DFT results

According to DFT (r2SCAN), tetragonal HfTiPt2Cu2In2 (space group No. 82) has a mean atomic volume of 17 A^3/atom. According to SOGGA, tetragonal TiCo2Ge (space group No. 131) (remark: doubtful: it includes the strain energy of another functional's geometry) has a ΔHf of -0.4 eV/atom. When TiCo2Ge (Fm-3m) is measured, the formation enthalpy is -237.2 kJ/mol (powder, 298 K, high-temperature direct synthesis calorimetry).